Computed values

TaTiSi4 (Amm2) was studied in PBE, where its DOS near EF (about ±0.2 eV) equals 0.429 states/eV per atom.
Within PET-OMat-S (machine-learned potential), LaYTi2O6 (P4/mmm) is found to have an average volume per atom of 12.1 Å^3/atom.
Within MACE-MPA-0 (machine-learned potential), rhombohedral LiNbO3 (R3c) (+1.5% biaxial strain in the (0001) plane) is found to have an average volume per atom of 11.4 Å^3/atom. When unstrained LiNbO3 (R3c) is measured, the volume is 10.62 Å³/atom (293 K, diffraction).
Within PBE, hcp Nb is found to have a DOS near EF (about ±0.2 eV) of 1.406 states/eV per atom and a mean magnitude of the group velocity on the Fermi surface of 4.710 10⁵ m/s.
Cs2Ag4Cl4IBr (Pm) (-1.6% uniaxial strain along [001]) was studied in PBEsol, where its strain energy per atom equals 0.121 meV per atom and its axial stress under uniaxial loading (tensile positive) equals -0.079 GPa.
Within PBE, trigonal Na2SO (P31m) (+2% biaxial strain in the (0001) plane, other dimensions held) is found to have a calculated energy gap of 1.06 eV.
Within LDA, monoclinic indium gallium aluminum nitride InGa3Al2N6 (Cm) (+1.5% biaxial strain in the (001) plane) is found to have a maximum first-shell bond length around indium of 2.126 Å and an out-of-plane strain normal to (001) of -1.217 %.
Within PBEsol, monoclinic CdZn2SeTe2 (Cm) is found to have a hole effective mass mh* harmonically averaged over directions of 0.167 mₑ.